K2HgNiF6 (space group Fm-3m); r²SCAN; maximum atomic magnetic moment μ_max: 1.67 μ_B; saturation magnetic polarisation Js: 0.00 T; ferromagnetic stabilization energy relative to the lowest competing magnetic order: -20 meV per magnetic atom
NiZrCl6 (space group Pnn2); r2SCAN+U; maximum atomic magnetic moment μ_max: 1.69 μ_B; saturation magnetic polarisation Js: 0.00 T; ferromagnetic stabilization energy relative to the lowest competing magnetic order: -1 meV per magnetic atom
AlZnGd (space group P6_3/mmc); r²SCAN; maximum atomic magnetic moment μ_max: 7.26 μ_B; saturation magnetic polarisation Js: 1.41 T; unsigned degree of spin polarisation at EF: 1 %; ferromagnetic stabilization energy relative to the lowest competing magnetic order: 32 meV per magnetic atom
MnNa4Cl5 (space group Cmcm); r2SCAN+U+rVV10; maximum atomic magnetic moment μ_max: 4.67 μ_B; saturation magnetic polarisation Js: 0.00 T; ferromagnetic stabilization energy relative to the lowest competing magnetic order: -207.7 meV per magnetic atom
MnFeCo2 (space group Fm-3m); r²SCAN; maximum atomic magnetic moment μ_max: 3.15 μ_B; saturation magnetic polarisation Js: 2.31 T; unsigned degree of spin polarisation at EF: 21 %; ferromagnetic stabilization energy relative to the lowest competing magnetic order: 259 meV per magnetic atom
FeSbO4 (space group P21/c); r2SCAN+U; maximum atomic magnetic moment μ_max: 4.03 μ_B; saturation magnetic polarisation Js: 0.00 T; ferromagnetic stabilization energy relative to the lowest competing magnetic order: -80.3 meV per magnetic atom
Co2WCl7 (space group Pmc21); r2SCAN+U; maximum atomic magnetic moment μ_max: 2.58 μ_B; saturation magnetic polarisation Js: 0.00 T; ferromagnetic stabilization energy relative to the lowest competing magnetic order: -97 meV per magnetic atom
MnNbI6 (space group P312); r2SCAN+U+rVV10; maximum atomic magnetic moment μ_max: 4.60 μ_B; saturation magnetic polarisation Js: 0.24 T; unsigned degree of spin polarisation at EF: 100 %; ferromagnetic stabilization energy relative to the lowest competing magnetic order: 10 meV per magnetic atom
AuUSi (space group P-6m2); r²SCAN; maximum atomic magnetic moment μ_max: 2.53 μ_B; saturation magnetic polarisation Js: 0.00 T; unsigned degree of spin polarisation at EF: 0.0 %; ferromagnetic stabilization energy relative to the lowest competing magnetic order: -34 meV per magnetic atom
PdRbCl3 (space group Pm-3m); r2SCAN+rVV10; maximum atomic magnetic moment μ_max: 0.70 μ_B; saturation magnetic polarisation Js: 0.00 T; ferromagnetic stabilization energy relative to the lowest competing magnetic order: -38 meV per magnetic atom
MoTlO3 (space group P4mm); r²SCAN; maximum atomic magnetic moment μ_max: 0.35 μ_B; saturation magnetic polarisation Js: 0.00 T; ferromagnetic stabilization energy relative to the lowest competing magnetic order: -79 meV per magnetic atom
Sn2GaEu2Li (space group P3m1); r2SCAN+rVV10 (remark: the magnetic order is undecided); maximum atomic magnetic moment μ_max: 6.85 μ_B; saturation magnetic polarisation Js: 1.07 T; unsigned degree of spin polarisation at EF: 74 %; ferromagnetic stabilization energy relative to the lowest competing magnetic order: 1 meV per magnetic atom
Ti2CoSe4 (space group C2/m); r²SCAN; maximum atomic magnetic moment μ_max: 1.84 μ_B; saturation magnetic polarisation Js: 0.00 T; unsigned degree of spin polarisation at EF: 0.0 %; ferromagnetic stabilization energy relative to the lowest competing magnetic order: -7 meV per magnetic atom
Mn4Cu3LaO11 (space group Cm); r²SCAN; maximum atomic magnetic moment μ_max: 3.03 μ_B; saturation magnetic polarisation Js: 0.71 T; unsigned degree of spin polarisation at EF: 100 %; ferromagnetic stabilization energy relative to the lowest competing magnetic order: 29 meV per magnetic atom
Heusler InMnNi2; r²SCAN; maximum atomic magnetic moment μ_max: 3.85 μ_B; saturation magnetic polarisation Js: 1.03 T; unsigned degree of spin polarisation at EF: 58 %; ferromagnetic stabilization energy relative to the lowest competing magnetic order: 31.4 meV per magnetic atom; vs lab value: ordered moment 3.7 μB (for Mn, 15 K, XMCD), saturation moment per atom 1.1 μB (powder, ground-state spontaneous magnetisation)
Mn5O8 (space group R-3m); r²SCAN (remark: the magnetic order is undecided); maximum atomic magnetic moment μ_max: 4.01 μ_B; saturation magnetic polarisation Js: 0.56 T; unsigned degree of spin polarisation at EF: 100 %; ferromagnetic stabilization energy relative to the lowest competing magnetic order: -70.3 meV per magnetic atom; vs lab value: Mn5O8 (C2/m): ordered moment 3.8 μB (for Mn, give or take 0.2, the largest of three sites, at 9 K, by neutron diffraction, on a powder)